Calculated properties

Sr2ZnSn2OS6 in P-421m
functional: r²SCAN+D4
atomic volume: 24.6 Å³ per atom

C15 LuFe2 in Fd-3m
functional: B3LYP
atomic volume: 16.7 Å³ per atom

cubic perovskite KNiF3
functional: PBE+U
atomic volume: 13.8 Å³ per atom

rock-salt YbTe
functional: PBE0
atomic volume: 32.8 Å³ per atom
observed: volume 32.31 Å³/atom (diffraction)